LaNi2P2 (I4/mmm) was studied in optB88-vdW (remark: doubtful: it relaxed to a cell whose proportions differ from the given one's by over 8%), where its density of states within about 0.2 eV of the Fermi level equals 0.613 states/eV per atom.
Within r2SCAN meta-GGA, YRu2SiP (#107) (on the lattice of YFe2SiP) is found to have a mean distance to the nearest neighbour of 2.409 Å and a mean distance from the Ru site to its 4 nearest neighbours of 2.278 Å.
Within r2SCAN meta-GGA, ordered CdSe0.25Te0.75 (#38) is found to have a volume of 33.6 Å³/atom.
Within HSE06 hybrid DFT, AgLi2LaP2 (#164) is found to have a computed smallest direct gap of 0.903 eV and a hole mass (harmonic mean over directions) of 0.391 m_e.
Within DFT (PBEsol), Sr4P2HBr (R-3m) (remark: doubtful) is found to have a hole mass (harmonic mean over directions) of 0.900 m_e.
CsRbNa2S2 (#99) was studied in vdW-DF2, where its elastic Debye temperature equals 199.6 K.
Cu5Ge (#155) was studied in SOGGA, where its formation energy equals -0.06 eV/atom.
Ni2TiAl (#225) was studied in HSE06 hybrid DFT, where its computed band gap equals 0.00 eV. In experiments on it, the band gap is 0 eV (Heusler, a metal, no gap).
Within MACE-MPA-0 (machine-learned potential), KAgZn3O4 (#8) (+1.6% biaxial strain in the (010) plane) is found to have a volume of 14.6 Å³/atom.
MgPtP (#187) (on the lattice of MgNiP) was studied in HSE06 hybrid DFT, where its computed band gap equals 0.00 eV.
MgGaAl (I4mm) was studied in DFT (PBEsol), where its phonon-limited resistivity at 300 K equals 9.2 μΩ cm.
ScSbSe3 (#11) (+2% uniaxial strain along [100], other dimensions held) was studied in DFT-LDA, where its energy relative to the unstrained cell equals 2.794 meV/atom and its uniaxial stress, positive in tension equals 1.759 GPa.
Co2PdSn4 (#166) was studied in HSE06 hybrid DFT, where its density of states within about 0.2 eV of the Fermi level equals 0.401 states/eV per atom.
Within DFT (PBEsol), GeSi4C (#44) (on the lattice of SnSi4C) (remark: without LO-TO splitting) is found to have a highest zone-center phonon frequency of 538 cm-1.
Within HSE06 hybrid DFT, NbAu (P4/mmm) is found to have a bulk modulus of 195 GPa.
Within r2SCAN meta-GGA, Lu2In3Ga3N8 (#156) (on the lattice of Sc2In3Ga3N8) (remark: without LO-TO splitting) is found to have a highest zone-center phonon frequency of 737 cm-1.
Within HISS, ZnIn2Se4 (zinc indium selenide) (#111) (+2% biaxial strain in the (001) plane) (remark: without LO-TO splitting) is found to have a highest zone-center phonon frequency of 215 cm-1.
MgV2Te4 (#12) was studied in r2SCAN meta-GGA, where its lattice constant a equals 14.83 Å, its lattice constant b equals 4.003 Å, its lattice constant c equals 6.760 Å, its density equals 5.825 g/cm³, its mean distance to the nearest neighbour equals 2.761 Å and its β of the conventional cell equals 115.3 °.
ilmenite-type calcium stannate was studied in TM, where its formation energy equals -2.42 eV/atom.
zinc-blende aluminum nitride was studied in evGW0@r2SCAN, where its computed band gap equals 5.24 eV. Experimentally, it has a band gap of 5.4 eV (zincblende, 0 K).
Within PET-MAD-S 1.6+D3(BJ) (machine-learned potential), HgZn4S4Te (R3m) is found to have a formation energy of -0.74 eV/atom.
MgNi2Al (P4/mmm) (+0.75% uniaxial strain along [110]) was studied in DFT (PBEsol), where its lowest optical phonon at the zone centre (negative if imaginary) equals 170.5 cm⁻¹.
Within HSE06 hybrid DFT, LuFeO3 (#167) (remark: doubtful) is found to have a computed band gap of 2.00 eV. When LuFeO3 (Pnma) is measured, the optical gap is 2.06 eV (taking the gap as direct, at an unstated temperature, from a Tauc plot of absorbance, on a powder).
Cs3Tl2InO6 (C2/m) was studied in HSE06 hybrid DFT, where its computed smallest direct gap equals 2.559 eV.
Within r2SCAN+D3(BJ), In3GaSe2S2 (R3m) (+1% biaxial strain in the (0001) plane) is found to have an energy relative to the unstrained cell of 1.636 meV/atom and a mean in-plane stress, positive in tension of 0.972 GPa.
MgCd3Se3Te (#156) was studied in evGW0@r2SCAN, where its computed band gap equals 1.43 eV.
SnGe2C2 (#44) was studied in r2SCAN meta-GGA, where its volume equals 16.2 Å³/atom.
Se (selenium) (#12) was studied in r2SCAN+D3(BJ) (remark: without LO-TO splitting), where its highest zone-center phonon frequency equals 393 cm-1. As measured, Se (trigonal, P3121) has a highest zone-centre phonon of 233 cm⁻¹ (vibrational spectroscopy).
Within r2SCAN meta-GGA, SrMgCdH6 (#149) is found to have a mean electron effective mass of 0.48 m_e.
PtAg5 (#187) was studied in rVV10, where its volume equals 17.7 Å³/atom.
Within TM, Mg4TiAg (P4/mmm) is found to have a formation energy of 0.02 eV/atom.
Within DFT (PBEsol), Sr2LaTaO6 (#12) is found to have a bulk modulus of 134 GPa.